[rev-vdW-DF2] ScGe2SbTe5 (P3m1, no. 156), -2% (0001) biaxial strain: volume = 28 Å³/atom
[DFT (r2SCAN)] Lu4CoSn8 (Pmm2, no. 25), -0.5% (001) biaxial strain: density of states within about 0.4 eV of the Fermi level = 0.459 states/eV per atom, energy relative to the unstrained cell = 0.616 meV/atom, mean in-plane stress, positive in tension = -0.628 GPa
[DFT (PBE)] MnReS4 (P-1, no. 2): theoretical smallest direct gap = 0.706 eV
[HSE06@PBE] Ga2AlN3 (P3m1, no. 156), biaxially strained by +2.4% in the (10-10) plane, cell otherwise fixed: theoretical smallest direct gap = 2.964 eV; vs observed: Ga2AlN3 (alloy, P63mc): band gap = 4.09 eV (film, photoluminescence peak)
[DFT (PBEsol)] Ba4Ti3O10 (Cmce), +1.2% uniaxial strain along [010]: theoretical band gap = 1.9 eV
[r2SCAN+D3(BJ)] CdI2-type MgI2 (P-3m1, no. 164): bulk modulus = 17 GPa
[GW (G0W0 from PBE)] alpha-CsCl: theoretical band gap = 7.5 eV; vs observed: band gap = 8.2 eV
[PBE+D3(BJ)] B2NP (P3m1, no. 156): volume = 10 Å³/atom
[DFT (PBEsol)] NiO (P42/mmc), +2% uniaxial strain along [100], other dimensions held: energy relative to the unstrained cell = 3.264 meV/atom, uniaxial stress, positive in tension = 5.716 GPa
[DFT (PBEsol)] Pb3Zr2TiO9 (Pm), +1% biaxial strain in the (001) plane: lattice constant a = 4.260 Å, lattice constant b = 4.092 Å, lattice constant c = 12.04 Å, density = 7.879 g/cm³, mean distance to the nearest neighbour = 2.049 Å, shortest distance from O to its first shell of neighbours = 1.762 Å
[DFT (PBE)] AlSb (F-43m): volume = 30 Å³/atom; vs observed: volume = 28.86 Å³/atom (diffraction)
[HSE06+D3(BJ)] Cd4HgS5 (Imm2, no. 44): theoretical band gap = 1.8 eV